Calculated properties

ordered SrHf0.75Ti0.25O3 (P-1, triclinic), oxygen-site arsenic (As_O) (site 5 of 6), substitution level 1/24 / PBEsol / theoretical largest energy gap near the Fermi level 0.775 eV / theoretical occupied-unoccupied gap 0.455 eV
ordered Mg0.4Zn0.6S0.2Se0.8 (R3m, rhombohedral), magnesium-site bismuth (Bi_Mg) (site 2 of 2), substitution level 1/8 / HSEsol / theoretical largest energy gap near the Fermi level 1.697 eV / theoretical occupied-unoccupied gap 0.000 eV / total spin moment ms of the cell 1 Bohr magnetons / maximum local spin moment 0.287 Bohr magnetons
MgMnO2 (C2/m, monoclinic), neutral magnesium monovacancy (V_Mg), supercell size: 32 atoms / PBEsol (remark: doubtful) / theoretical largest energy gap near the Fermi level 0.234 eV
chalcopyrite magnesium silicon arsenide, magnesium-site vanadium, substitution level 1/10 / HSE06 (remark: doubtful) / theoretical largest energy gap near the Fermi level 1.175 eV / theoretical occupied-unoccupied gap 1.175 eV; vs experiment: undoped MgSiAs2 (I-42d): band gap 1.83 eV
ordered KTa0.75Nb0.25O3 (Im-3m, cubic), tantalum-site vanadium, substitution level 1/6 / HSE06 / theoretical largest energy gap near the Fermi level 3.486 eV / theoretical occupied-unoccupied gap 3.486 eV
Sr2CoZnO2Se2 (Cm, monoclinic), neutral interstitial oxygen (O_i), supercell size: 32 atoms / r²SCAN0 / theoretical largest energy gap near the Fermi level 4.074 eV / theoretical occupied-unoccupied gap 4.074 eV / total spin moment ms of the cell 0.000 Bohr magnetons / maximum local spin moment 2.506 Bohr magnetons
GeSiO4 (I-4), In substituting for Si, 12.5% In / GW (G0W0 from r²SCAN) / theoretical largest energy gap near the Fermi level 4.788 eV
In3PAs2 (P2_1, monoclinic), indium-site germanium (Ge_In) (site 2 of 3), substitution level 1/12 / HSE06 / theoretical largest energy gap near the Fermi level 0.230 eV / theoretical occupied-unoccupied gap 0.000 eV; vs experiment: undoped In3PAs2 (alloy, F-43m): band gap 0.7 eV (0 K, transmission edge and photoluminescence)
Na2MnSnBr6 (R3, rhombohedral) / HSE06 / theoretical largest energy gap near the Fermi level 3.557 eV / theoretical occupied-unoccupied gap 3.557 eV / maximum local spin moment 4.558 Bohr magnetons
ordered Mg0.25Hg0.75Se0.5Te0.5 (Cmm2, orthorhombic), neutral mercury-on-magnesium antisite defect (Hg_Mg), supercell size: 32 atoms / HISS+SOC / theoretical largest energy gap near the Fermi level 0.529 eV / theoretical occupied-unoccupied gap 0.529 eV
La4Ti3O12 (R-3, rhombohedral), oxygen-site sulfur (S_O) (4-fold site), substitution level 1/24 / GW (G0W0 from r²SCAN) / theoretical largest energy gap near the Fermi level 4.173 eV / theoretical occupied-unoccupied gap 4.173 eV; vs experiment: undoped La4Ti3O12 (R-3): band gap 3.95 eV (powder, diffuse reflectance onset)
RbTaP2O8 (C2/m) / DD-r²SCANH / theoretical largest energy gap near the Fermi level 7.175 eV / theoretical occupied-unoccupied gap 7.175 eV
Ga2Al2NP3 (P1, triclinic), neutral phosphorus monovacancy (V_P) (site 2 of 3), supercell size: 32 atoms / DD-r²SCANH (remark: doubtful: a hybrid seldom loses a moment, so this one has probably kept a false state from its start) / theoretical largest energy gap near the Fermi level 1.221 eV / theoretical occupied-unoccupied gap 0.000 eV / total spin moment ms of the cell 0.000 Bohr magnetons / maximum local spin moment 0.000 Bohr magnetons
Ag2PbMnCl6 (R-3, rhombohedral), neutral silver monovacancy (V_Ag), supercell size: 30 atoms / HSE06 / theoretical largest energy gap near the Fermi level 3.780 eV / theoretical occupied-unoccupied gap 0.000 eV / total spin moment ms of the cell 14 Bohr magnetons / maximum local spin moment 4.549 Bohr magnetons
zinc aluminum selenide (I4_1/amd, tetragonal), aluminum-site tin (Sn_Al), substitution level 1/8 / r2SCAN / theoretical largest energy gap near the Fermi level 0.768 eV / theoretical occupied-unoccupied gap 0.000 eV; vs experiment: undoped ZnAl2Se4 (I-4): band gap 3.52 eV (13 K, optical energy gap)
ordered Mg0.5Zn0.5S0.875Se0.125 (P3m1, trigonal), neutral zinc monovacancy (V_Zn) (site 3 of 4), supercell size: 48 atoms / r²SCAN+D3(BJ)-ATM / theoretical largest energy gap near the Fermi level 2.407 eV / theoretical occupied-unoccupied gap 0.000 eV
Mg2Al4Ti2SO11 (P1, triclinic), long dopant–dopant distance / LDA / theoretical largest energy gap near the Fermi level 2.254 eV / theoretical occupied-unoccupied gap 2.254 eV
Zn4HfSnO8 (P2/m), S substituting for O (next to 2 Sn and 2 Zn), 1 in 16 / HSE06 / theoretical largest energy gap near the Fermi level 2.896 eV / theoretical occupied-unoccupied gap 2.896 eV
Pb3Cd3S5Se (P1, triclinic), neutral interstitial selenium (Se_i), supercell size: 24 atoms / r2SCAN / theoretical largest energy gap near the Fermi level 1.289 eV / theoretical occupied-unoccupied gap 1.289 eV
Ge47Se (C2, monoclinic) / HSE06 / theoretical largest energy gap near the Fermi level 0.625 eV / theoretical occupied-unoccupied gap 0.000 eV
Mg3Sn2ZnO6 (Pm), Pb substituting for Sn (site 1 of 2), 1 in 4 / r2SCAN / theoretical largest energy gap near the Fermi level 2.223 eV / theoretical occupied-unoccupied gap 2.223 eV
Sc4N2Se3 (C2/m), neutral Sc interstitial, 27-atom cell / r²SCAN+rVV10 / theoretical largest energy gap near the Fermi level 1.287 eV / theoretical occupied-unoccupied gap 0.000 eV
ordered Cd0.4Zn0.6S (Cm, monoclinic) / r²SCAN0 / theoretical largest energy gap near the Fermi level 3.588 eV / theoretical occupied-unoccupied gap 3.588 eV
ordered CuIn0.5Ga0.5O2 (Imm2, orthorhombic) / evGW0@PBEsol / theoretical largest energy gap near the Fermi level 1.898 eV / theoretical occupied-unoccupied gap 1.898 eV
NaZnP (P63/mmc), neutral Kr interstitial, 24-atom cell / DD-r²SCANH / theoretical largest energy gap near the Fermi level 1.947 eV / theoretical occupied-unoccupied gap 1.947 eV
Mg2HgTe3 (Cc) / PBEsol / theoretical largest energy gap near the Fermi level 1.193 eV / theoretical occupied-unoccupied gap 1.193 eV
Ra2ScSbO6 (Fm-3m, cubic) / DD-RSH-CAM / theoretical largest energy gap near the Fermi level 6.374 eV / theoretical occupied-unoccupied gap 6.374 eV
LaInZnTe3 (Cmcm, orthorhombic) / WC / theoretical largest energy gap near the Fermi level 1.116 eV / theoretical occupied-unoccupied gap 1.116 eV
Ga5AlP6 (P-4m2, tetragonal) / r²SCAN+D3(BJ) / theoretical largest energy gap near the Fermi level 1.799 eV / theoretical occupied-unoccupied gap 1.799 eV
HfZr2S4Se2 (P-3m1, trigonal), neutral selenium monovacancy (V_Se), supercell size: 63 atoms / mTASK (remark: doubtful) / theoretical largest energy gap near the Fermi level 1.286 eV
ordered W0.5Mo0.5Se1.25Te0.75 (Pm, monoclinic), neutral selenium-on-tellurium antisite defect (Se_Te) (site 1 of 3), supercell size: 24 atoms / DD-RSH-CAM / theoretical largest energy gap near the Fermi level 1.326 eV / theoretical occupied-unoccupied gap 1.326 eV
Hg2Zn4S5Se (P3m1, trigonal) / r²SCANh / theoretical largest energy gap near the Fermi level 1.660 eV / theoretical occupied-unoccupied gap 1.660 eV